Simulation summary

monoclinic Gd$_{2}$O$_{3}$ [C2/m], (001)-plane biaxial strain: -2.4%; GGA-PBEsol; average volume per atom: 14 Å³/atom [experimental value: unstrained Gd2O3 (Ia-3): volume = 15.70 Å³/atom (diffraction)]
MgZn2O3 [Cm], +1% biaxial strain in the (001) plane; GGA-PBE; a: 17.25 angstrom; unit-cell parameter b: 3.331 angstrom; c: 5.197 angstrom; density: 4.515 g/cm³; mean nearest-neighbour distance: 2.003 angstrom; shortest center-to-vertex distance in the Mg coordination polyhedron: 1.989 angstrom
Sn5Ge3 [Cm], +2% uniaxial strain along [010]; r²SCAN; average volume per atom: 31 Å³/atom
NiAu$_{2}$O$_{4}$ [I4$_{1}$/a]; PET-OMAD-S (machine-learned potential) (remark: without LO-TO splitting); highest phonon wavenumber at q = 0 (without LO–TO splitting): 610 1/cm